compound & symmetry & case & lab value & method & remark & net magnetic moment [μB per atom] \\
\hline
Al3CoPtRu & P4mm & - & - & WC & - & 0.04 \\
AgAuMn(110) surface & No. 107 & slab thickness = 4.7 Å & - & LDA & - & 1.44 \\
Ti2Pd2In & - & (100) film, about 11 Å thick (on the ordered crystal's own axes), with Ag for the outermost Pd & - & r²SCAN & doubtful: the cells may be in different spin or electronic states, so their differences needn't come from the stated change & 0.32 \\
CoRuMnV & No. 216 & - & - & PBEsol & - & 1.17 \\
Ni7Li5 & Pmm2 & - & - & r²SCAN & - & 0.26 \\
NiF$_3$ (nickel trifluoride) & No. 148 & (11$\bar{2}$0) slab, slab thickness = 12.0 Å & - & PBEsol & - & 0.25 \\
CoIrGe$_2$ & No. 225 & - & - & SCAN+rVV10 & - & 0.44 \\
BiAgCuO$_4$ & No. 2 & - & - & r²SCAN & - & 0.12 \\
CrPS$_4$ (chromium thiophosphate) & No. 12 & - & - & M06-2X & - & 0.50 \\
AlCu$_3$Co(110) surface & No. 107 & slab thickness = 7.5 Å & - & r²SCAN & - & 0.39 \\
IrUSi$_3$ & No. 107 & - & saturation moment per atom = 0.132 μB (single crystal, in a saturating field, along c, 2 K, magnetisation) & LDA & - & 0.40 \\
Al$_4$Co$_6$Rh$_3$Ag$_3$ & No. 8 & - & - & PBEsol & - & 0.58 \\